Simulation summary

Ta$_5$Mo$_4$Co (P4/mmm) / DFT-PBEsol / cell volume per atom: 15.9 A^3/atom
YPo (Fm-3m) / rev-vdW-DF2 / cell volume per atom: 31.7 A^3/atom; vs expt.: volume 30.53 Å³/atom (diffraction)
Ga$_4$Al$_4$As$_6$BiSb (Pm) / PET-MAD-S 1.6 (machine-learned potential) / cell volume per atom: 24.7 A^3/atom
ordered MgS$_{0.5}$Se$_{0.5}$ (Pmmn) / DFT-PBEsol / cell volume per atom: 18.8 A^3/atom
Nb$_4$Co$_3$RuAl$_2$ (C2) / DFT-PBEsol / cell volume per atom: 14.6 A^3/atom
NiPt (C2/m) / DFT-r2SCAN / cell volume per atom: 13.1 A^3/atom
Au$_8$CuIn$_2$ (Immm) / DFT-r2SCAN / cell volume per atom: 18.4 A^3/atom
Zr3O (R-3c) / MACE-MPA-0 (machine-learned potential) / cell volume per atom: 18.5 A^3/atom; vs expt.: volume 17.83 Å³/atom (diffraction)